Calculated properties

| compound | symmetry | case | method | remark | result | observed |
|---|---|---|---|---|---|---|
| MgHgSn2As4 | I-4 | Sn-on-Hg antisite defect | a hydrogen-like model (on r2SCAN+rVV10's band mass) | a hydrogen-like estimate | donor level below the CBM (DD-RSH-CAM) 0.00 eV; depth of the deepest CTL from the closest band edge (DD-RSH-CAM functional) 0.01 eV | - |
| Sr2Ni5Cu12 | R-3m | interstitial H | r2SCAN meta-GGA | - | interstitial hydrogen binding energy 0.06 eV; V(host + one H atom) − V(host) 3.3 Å³; M_tot(host cell + one H atom) − M_tot(host cell) 0.16 Bohr magnetons | - |
| tetradymite-type Sb2Te2Se | - | - | G0W0@r2SCAN | - | calculated difference between the direct and fundamental G0W0 band gaps without excitonic effects 0.00 eV | - |
| TeSe5 | C2 | - | HSE06 hybrid DFT | - | calculated bandgap energy 1.37 eV | - |
| Pt2In2O7 | Fd-3m | - | r2SCAN meta-GGA | - | bulk modulus B 222 GPa | - |
| HgCd2S3 | Cc | (010) surface | r2SCAN meta-GGA | - | ionization potential 6.15 eV | - |
| LaCo3Si2 | Imma | - | r2SCAN meta-GGA | - | volume per atom 14.1 Å^3/atom | - |
| Li4Cu3Mn5O16 | Cm | - | r2SCAN meta-GGA | the magnetic order is undecided | maximum magnetic moment on an individual atom 2.50 Bohr magnetons; Js 0.09 T; unsigned degree of spin polarisation at EF 100 %; magnetic energy difference ΔE = E_other − EFM (lowest-energy other order) -54 meV per magnetic atom | - |
| ZnAl2GeN4 | Pmn21 | - | a calculation of effective masses (r2SCAN on HSE06's structure, without spin-orbit coupling) | - | electron effective mass for density of states calculations 0.27 m_0; m*_DOS,h 2.85 m_0; average effective mass of holes 1.72 m_0; minimum energy separation to the next conduction band for states near the CBM 2.06 eV; electron effective mass in the lightest direction 0.26 m_0; effective electron mass mn* in the direction of largest mass 0.29 m_0 | - |
| SrNb8O14 | Pbam | interstitial Cl | r2SCAN meta-GGA | may include the filling of a band | interstitial chlorine binding energy -2.45 eV | - |
| Ca2CuAg | Amm2 | - | r2SCAN+rVV10 | - | bulk modulus B 41 GPa | - |
| AgFeS2 | I-42d | (116) surface | r2SCAN meta-GGA | - | surface energy γ 0.68 J/m^2 | - |
| Ag16Ge7O21(CO3) | P1 | without spin polarization | HSE06 hybrid DFT | - | volume per atom 14.6 Å^3/atom | - |
| AgHg2GaTe4 | I-42m | - | HSE06+D3 | - | enthalpy of formation -0.25 eV/atom | - |
| Cs4RuO4 | C2/m | - | r2SCAN meta-GGA | - | shear modulus G 12 GPa; E 31 GPa | - |
| LiIn(CO3)2 | R-3 | (0001) surface | r2SCAN meta-GGA | may be polar | surface energy γ 1.12 J/m^2 | - |
| Sm2RhGe3 | P6/mmm | (10-11) surface | r2SCAN meta-GGA | - | work function Φ 3.32 eV | - |
| AlSiSe3 | P-31m | - | HSE06 hybrid DFT | - | calculated min. direct gap 2.98 eV; calculated band gap in the presence of spin-orbit coupling 2.51 eV | - |
| Rh2PtSn4 | C2/m | (001) surface | r2SCAN meta-GGA | - | surface energy γ 1.02 J/m^2 | - |
| Au2Cd3 | P-3m1 | - | r2SCAN meta-GGA | - | shear modulus G 17 GPa; E 48 GPa | - |
| FeCo4Al | C2/m | (310) surface | RPBE | - | RPBE-calculated oxygen adsorption energy ΔE_O* -0.441 eV | - |
| K6CdBr8 | Fm-3m | - | r2SCAN+rVV10 | - | mass density 3.02 g/cm3; energy above the convex hull of competing phases 18 meV atom⁻¹; cohesion energy 3.03 eV/atom | - |
| V6FeNi | Pm-3 | - | r2SCAN meta-GGA | - | volume per atom 12.4 Å^3/atom | - |
| Dy5Tl4 | P63/mcm | - | r2SCAN meta-GGA | - | mass density 10.92 g/cm3; energy above the convex hull of competing phases 12 meV atom⁻¹; DOS(EF) 0.69 per eV per atom | - |
| BaY4Si5O17 | P21/m | - | r2SCAN meta-GGA | - | volume per atom 13.4 Å^3/atom | - |
| Pd2In | Pnma | - | DFT (PBEsol) | - | mass density 11.22 g/cm3; energy above the convex hull of competing phases -7 meV atom⁻¹; DOS(EF) 0.44 per eV per atom | - |
| Hf2ZrIrN | Cmcm | - | r2SCAN meta-GGA | - | mass density 13.16 g/cm3; energy above the convex hull of competing phases 8 meV atom⁻¹; cohesion energy 7.36 eV/atom; DOS(EF) 0.42 per eV per atom | - |
| K2B4O7 | P-1 | - | r2SCAN meta-GGA | - | net magnetic moment μ 0.00 μB per atom | - |
| CuMnVO4 | Cmcm | - | r2SCAN+U+rVV10 | - | volume per atom 11.4 Å^3/atom | volume 11.67 Å³/atom (293 K, diffraction) |
| SbTeSe4 | P2/m | - | r2SCAN+D4 | - | mass density 5.76 g/cm3; energy above the convex hull of competing phases 44 meV atom⁻¹; DOS(EF) 0.40 per eV per atom | - |
| cadmium germanium phosphide chalcopyrite | - | - | HSE06+D3 | - | calculated min. direct gap 1.95 eV; calculated band gap in the presence of spin-orbit coupling 1.94 eV; mass density 4.74 g/cm3; energy above the convex hull of competing phases -30 meV atom⁻¹ | band gap 1.8 eV (0 K), band gap 1.72 eV, density 4.48 g/cm³ (chalcopyrite) |
| Hf11N12 | P-1 | B in an interstitial position | r2SCAN meta-GGA | - | M_tot(host cell + one B atom) − M_tot(host cell) 0.00 Bohr magnetons | - |